Calculations on tetragonal Fe<sub>2</sub>CrHf [P4/mmm, no. 123] (-3.6% strain applied along the [001] axis) with r2SCAN meta-GGA (remark: without LO-TO splitting) yield a highest phonon wavenumber at q = 0 (without LO–TO splitting) of 303 1/cm.
With rSCAN, we obtain for tetragonal SnSiC<sub>2</sub> [P-4m2, no. 115] (remark: without LO-TO splitting) a highest phonon wavenumber at q = 0 (without LO–TO splitting) of 723 1/cm.
With DFT-LDA, we obtain for hexagonal InTe [P6<sub>3</sub>/mmc, no. 194] (+1.6% strain along [11-20], no Poisson relaxation) (remark: without LO-TO splitting) a highest phonon wavenumber at q = 0 (without LO–TO splitting) of 211 1/cm.
With GFN1-xTB (tight binding), we obtain for trigonal In<sub>6</sub>SbAs<sub>5</sub> [P3m1, no. 156] (remark: without LO-TO splitting) a highest phonon wavenumber at q = 0 (without LO–TO splitting) of 238 1/cm.
With DFT-LDA, we obtain for hexagonal BN [P-6m2, no. 187] (-2.4% biaxial strain in (0001), no Poisson relaxation) (remark: without LO-TO splitting) a highest phonon wavenumber at q = 0 (without LO–TO splitting) of 1535 1/cm. As measured, unstrained BN (hexagonal, AA' stacking, P63/mmc) has a highest zone-centre phonon of 1366 cm⁻¹ (Raman spectroscopy).
Calculations on a free-standing 2D crystal of GaTe with DFT (PBEsol) (remark: without LO-TO splitting) yield a highest phonon wavenumber at q = 0 (without LO–TO splitting) of 288 1/cm.
Calculations on sinoite (Si<sub>2</sub>N<sub>2</sub>O) (+2.4% strain along [100], no Poisson relaxation) with DFT-LDA (remark: without LO-TO splitting) yield a highest phonon wavenumber at q = 0 (without LO–TO splitting) of 1038 1/cm.
Calculations on hexagonal Li<sub>3</sub>P ((0001) in-plane biaxial strain of +3%) with DFT (PBEsol) (remark: without LO-TO splitting) yield a highest phonon wavenumber at q = 0 (without LO–TO splitting) of 487 1/cm.